Formula	Symmetry	Case	Functional	Remark	Average volume per atom [Å³/atom]	lab value
BN	F-43m	-	r²SCAN50	-	5.7	volume = 5.91 Å³/atom (diffraction)
InAl2N3	P-3m1	-	r2SCAN	-	9.7	-
Fe2AlGe	Fm-3m	-	mBEEF	-	11.1	-
ScRbO2	P63/mmc	-	MS0	-	16.8	volume = 14.63 Å³/atom (diffraction)
chalcopyrite ZnSiN2	-	+1.2% biaxial strain in the (001) plane	BEEF-vdW	-	10.7	-
LiCd2GaSe4	I-4	-	PBEsol	-	25.3	-
Sn2Sc2Te5	P-3m1	-	r²SCAN+rVV10	-	31.1	-
Ta8Au	I4/mmm	-	optPBE-vdW	-	18.3	-
SnGe2SiO8	P-4	-	MACE-MPA-0 (machine-learned potential)	-	17.9	-
LaMgNi2Ga2	P-3m1	at 6 GPa	r²SCAN+rVV10	-	16.8	-
half-Heusler MnCoTe	-	+1.5% uniaxial strain along [111]	r2SCAN	-	16.7	-
TiV4Mo3	P4/mmm	-	SCAN	-	14.4	-
TeSe3O	P1	+1% biaxial strain in the (010) plane	PBEsol	-	24.4	-
GaAlB2N4	Cm	-0.8% biaxial strain in the (100) plane	SevenNet-l3i5 (machine-learned potential)	-	8.3	-
InAl5P6	R3	-	LDA	-	20.7	-
LiO	P-62m	at 3 GPa	r2SCAN	-	7.8	LiO (P63/mmc) at ambient pressure: volume = 8.47 Å³/atom (diffraction)
SnWS4	P1	-	BEEF-vdW	doubtful: it relaxed to a cell whose proportions differ from the given one's by over 8%	23.3	-
BaAg2SiSe4	I222	-	r2SCAN	-	26.5	-
LaTeSe2O	P4/nmm	-	LDA+U	-	22.6	-
AlSe	Pnnm	-	r2SCAN	-	26.7	-
KBaTi2O6	Fm-3m	-	GAM	doubtful	13.0	-
Ge3Si3C2	Pmm2	at 4.5 GPa	GFN1-xTB (tight binding)	-	16.5	-
Nb4Rh4Sn3Sb	P-43m	+1% biaxial strain in the (111) plane	HSE03	-	19.5	-
ScRhAu2	P4/mmm	-1.5% uniaxial strain along [110]	MS2	-	16.2	-
In3GaP3As	Amm2	-	MACE-MPA-0 (machine-learned potential)	-	25.9	-
CsY2TlSe4	P-6m2	-	SCAN	-	30.6	-
Ba2TaSnO6	P4/mmm	at 4 GPa	MACE-MPA-0 (machine-learned potential)	-	14.5	-
Al4TiO8	C2/m	-	r2SCAN	-	10.2	-
Te2Se	R3m	-2.4% biaxial strain in the (0001) plane	rev-vdW-DF2	-	29.8	-
ScHfZr3	Cm	+0.8% biaxial strain in the (001) plane	vdW-DF2	-	24.4	-
Au2SnSb	R-3m	+0.75% biaxial strain in the (11-20) plane	HSE06	-	23.2	-
MoGaO4	I41md	-	PBEsol	-	10.6	-